Simulation summary

Compound, Space group, System, expt., Method, Remark, Electron affinity [eV]
wurtzite AlP, P63mc, "(10-10) surface, 16.6 Å film", -, HSE06@PBE, -, 3.58
germanium(II) sulfide, R3m, "(11-20) facet, 11.3 Å film", GeS (Pnma): electron affinity 4.11 eV (photoemission ionisation energy minus band gap), DFT (PBE), -, 4.07
Cd1 Mg1 Te2, P3m1, "(11-20) facet, 4.6 Å film", -, HSE06@PBE, -, 3.04
K2PdAs2, Cmcm, "(100) surface, 13.2 Å film", -, HSE06 hybrid DFT, -, 2.15
Bi4 S1 Sb2 Te8, C2/m, "2D slab, 2 layers", -, rVV10, -, 4.80
moly disulfide, -, "neutral antisite sulfur on the molybdenum sublattice (SMo) in a sheet, 36-atom cell", -, DFT (PBE), -, 4.99
Bi1 Na1 Te2, R-3m, "(11-20) facet, 4.5 Å film", -, AM05, -, 3.22
As1 Ga1 In1 P1, R3m, "(11-20) facet, 8.3 Å film", -, r2SCAN+D3(BJ), -, 3.86
Cd3 Se1 Te2, Imm2, "(010) facet, 13.5 Å film", -, LAK, -, 3.96
BaCdPF, P4/nmm, "(100) surface, 10.9 Å film", -, DFT (PBEsol), -, 2.70
plumbous bromide, P3m1, "2D slab, 1 layer", -, HSE06@PBE, -, 3.94
InGa3Se4, -, sheet, -, PBEsol+D3, doubtful, 3.89
α-germanium(II) telluride, R3m, "(11-20) facet, 12.7 Å film", "GeTe (R3m): electron affinity 4.2 eV (2e+20 carriers per cm³, from Al-Al2O3-GeTe junction, tunnelling)", r2SCAN meta-GGA, -, 4.09
InGaSe2, P3m1, "sheet, 3 layers", -, DFT-LDA, doubtful, 4.61
CuInTe2, I-42d, "(110) surface, 8.9 Å film", -, DFT (PBE), -, 4.03
CdZnS2, P3m1, "(11-20) surface, 7.9 Å film", -, HSE06@PBE, -, 3.66
zinc-blende InSb, F-43m, "(110) surface, 4.6 Å film", "electron affinity 4.59 eV (single crystal, (110) face, photoelectric threshold minus gap)", DFT (PBEsol), -, 3.78
Pb5 S3 Se1 Te1, R3m, "(11-20) facet, 4.3 Å film", -, DFT (PBE), -, 3.16
MgCdS2, R3m, "(11-20) surface, 4.1 Å film", -, r2SCAN meta-GGA, -, 3.38
TiRuTe, F-43m, "(110) surface, 8.6 Å film", -, WC, -, 3.83
Ga4AlAs5, Imm2, "(100) surface, 8.1 Å film", -, DFT (PBE), -, 3.94
Sn3S2Se4, -, "Bi substituting for Sn (next to 3 S and 3 Se) in a sheet, 1 in 9", -, HSE06 hybrid DFT, -, 6.20
hafnium(IV) selenide, -, 2D slab, -, DFT (PBEsol), -, 5.04
1T-stannic selenide, -, "2D slab, 5 layers", SnSe2 (P-3m1): electron affinity 5.18 eV (n-type), PBE0@PBE, -, 4.86
Al5 As3 P2, R3m, "(11-20) facet, 5.9 Å film", -, r2SCAN meta-GGA, -, 5.01
K1 Na1 Te1, Pnma, "(001) facet, 4.7 Å film", -, PBE+D4, -, 1.31
Hg4ZnTe5, Imm2, "(100) surface, 6.7 Å film", -, DFT-LDA, -, 4.17
rubidium germanium trichloride, P2_1/m, "(100) facet, 21.9 Å film", -, DFT (PBEsol), -, 2.17
delta-GaSe, P63mc, "sheet, 1 layer", GaSe (phase not stated): electron affinity 3.35 eV, HSE06+D3(BJ), -, 3.42
diamond cubic Si, Fd-3m, "(110) surface, 13.6 Å film, hydrogen-capped", -, r2SCAN meta-GGA, -, 3.67
As1 Ga2 In1 Sb2, P3m1, "(11-20) facet, 4.4 Å film", -, r2SCAN+D4, -, 3.81
anti-CdCl2-type dicesium oxide, -, "(11-20) facet, 6.2 Å film", Cs2O (R-3m): electron affinity 0.6 eV (n-type), DFT (PBEsol), -, 1.55